YCrB4 (Pbam): theory against experiment

Density. Measurements give 5.14 g/cm³ (YCrB4 type). Calculations give 5.21 g/cm³ with r2SCAN+rVV10, 5.3 g/cm³ with revTPSS, 5.18 g/cm³ with r2SCAN and 5.35 g/cm³ with PBEsol.

Band gap. Measurements give 0.2 eV (orthorhombic YCrB4 type, 300 K, X-ray absorption and emission spectroscopy) and 0.17 eV. Calculations give 0.07 eV with PBEsol, 0.00 eV with r2SCAN, 0.00 eV with revTPSS, 0.00 eV with HSE06 and 0.00 eV with r2SCAN+rVV10.

Volume. Measurements give 9.87 Å³/atom (diffraction). Calculations give 9.79 Å³/atom with r2SCAN+rVV10, 9.75 Å³/atom with PBE, 9.53 Å³/atom with PBEsol, 9.62 Å³/atom with revTPSS and 9.84 Å³/atom with r2SCAN.